Simulation summary

Compound & Space group & Case & Method & Remark & Result & experiment \\
\hline
ZnInPS & P$\bar{4}$2$_1$m & - & HSE06 & - & magnetic moment 0.00 μB per atom & - \\
LaCrF$_6$ & R$\bar{3}$ & - & PBEsol & - & formation energy -3.33 eV per atom & - \\
AgPbOBr & P4/nmm & - & r2SCAN & - & electronic permittivity by r2SCAN 5.69 & - \\
TaNbB$_4$ & P6/mmm & - & PBEsol with the coupling to phonons & - & Sommerfeld coefficient γ 7.95 mJ/(mol K²) & - \\
KB2F7 & P1 & - & r2SCAN+rVV10 & - & volume 12.9 Å³ per atom & - \\
Sr$_2$ZrGeO$_6$ & I4/m & - & r2SCAN, of the electrons alone, at long wavelengths & - & refractive index 2.025; birefringence 0.008 & - \\
CaAgSb & Pnma & temperature: 300 & Boltzmann equation in PET-MAD, on a structure that the potential relaxed and DFT didn't & - & share of the lattice thermal conductivity that is tunnelling between modes at 300 K by the Boltzmann equation in a learned potential 16 %; share of the heat-carrying phonons' scattering that is by four-phonon collisions at 300 K by the Boltzmann equation in a learned potential 15 %; free path beyond which half of the heat is carried at 300 K by the Boltzmann equation in a learned potential 12.8 nm & - \\
Cs$_2$GeI$_2$Br$_2$ & Fmm2 & - & DD-r2SCANH with spin-orbit coupling & - & excess of the least direct gap over the band gap by DD-r2SCANH 0.00 eV & - \\
RaNi$_2$As$_2$ & I4/mmm & - & r2SCAN & - & magnetic moment 0.00 μB per atom & - \\
Rb$_2$Au$_3$ & Immm & - & r2SCAN+rVV10 & - & calculated band gap 0.00 eV & - \\
Ca$_2$ZnN$_2$ & I4/mmm & - & r2SCAN+rVV10 & - & bulk modulus 91 GPa & - \\
K$_2$LiTlF$_6$ & Fm$\bar{3}$m & - & r2SCAN & - & formation energy -2.69 eV per atom & - \\
Pb2CoTaO6 & C2/m & - & r2SCAN+U & - & formation energy -1.93 eV per atom & - \\
TlSeCl & P1 & - & r2SCAN+rVV10 & - & density 6.09 g/cm³; cohesive energy 2.90 eV/atom & - \\
MgCuAl & Pnma & - & r2SCAN+rVV10 & - & density 3.98 g/cm³; energy above competing phases 48 meV/atom; cohesive energy 3.39 eV/atom; states at Fermi level 0.30 per eV per atom & - \\
Li$_3$BN$_2$ & P4$_2$/mnm & - & a calculation of effective masses (r2SCAN on HSE06's structure, without spin-orbit coupling) & or more & hole mass in the heaviest direction 50 mₑ & - \\
CsSnF$_3$ & R3m & - & r2SCAN & - & static dielectric constant 14.1 & - \\
Sc$_2$Ir$_2$CdSb$_2$ & P$\bar{4}$m2 & - & r2SCAN+rVV10 & - & volume 19.4 Å³ per atom & - \\
ZnNi(CN)$_4$ & P4/nmm & - & r2SCAN & without LO-TO splitting & highest zone-center phonon 2264 cm⁻¹ & ZnNi(CN)4 (P42/mcm): highest zone-centre phonon = 2214 cm⁻¹ (powder, Raman spectroscopy) \\
Sc$_2$NF$_2$ & P$\bar{3}$m1 & - & r2SCAN+rVV10, for the best-conducting or the mean polarisation & - & photon energy at which transitions between bands give an ε2 of 1 for the best-conducting or the mean polarisation 2.29 eV; energy of the lowest plasmon for the best-conducting or the mean polarisation 2.17 eV & - \\
Sr$_2$Mn$_2$OSe$_2$F$_2$ & I4/mmm & - & r2SCAN & - & largest atomic moment 3.94 μB; magnetisation 0.00 T; lead of parallel spins over the best other order -161 meV per magnetic atom & - \\
Cu$_6$P & P4/mmm & - & r2SCAN & - & density 7.93 g/cm³; energy above competing phases 54 meV/atom; cohesive energy 3.82 eV/atom; states at Fermi level 0.34 per eV per atom & - \\
Sr2AgPI2 & P63/mmc & - & r2SCAN & - & magnetic moment 0.00 μB per atom & - \\
Cu$_2$BeSiSe$_4$ & I$\bar{4}$ & - & r2SCAN & - & electron effective mass 0.30 electron masses & - \\
Cd(OH)Cl & P6$_3$mc & - & r2SCAN+rVV10 & - & density 4.65 g/cm³; energy above competing phases -36 meV/atom; cohesive energy 3.29 eV/atom & - \\
MnCl$_3$ & Cc & - & r2SCAN+rVV10 & - & largest atomic moment 3.60 μB; magnetisation 0.00 T; lead of parallel spins over the best other order -7 meV per magnetic atom & - \\
WMoBC & Cmcm & - & r2SCAN & - & reflectance at 58.4 nm by TDDFT 36.9 %; reflectance at 30.4 nm by TDDFT 1.15 %; depth of absorption at 58.4 nm by TDDFT 5.3 nm; depth of absorption at 30.4 nm by TDDFT 11.4 nm & - \\
Na$_2$Zn(N$_3$)$_4$ & I$\bar{4}$2m & - & r2SCAN & - & density 1.61 g/cm³; cohesive energy 3.90 eV/atom & - \\
Tl$_5$Se$_2$I & I4/mcm & - & HSE06 & - & calculated least direct gap 1.03 eV & - \\
BaMg$_2$Se$_3$ & Cmc2$_1$ & - & PBEsol & - & density 3.78 g/cm³ & - \\
Nb$_5$Co$_3$B$_{10}$ & C2/m & - & r2SCAN, at 300 K with vibrations & - & volume at 300 K with vibrations by r2SCAN 9.52 Å³ per atom & - \\
MgAuIn & F$\bar{4}$3m & - & PBEsol & - & density 8.41 g/cm³; states at Fermi level 0.39 per eV per atom & - \\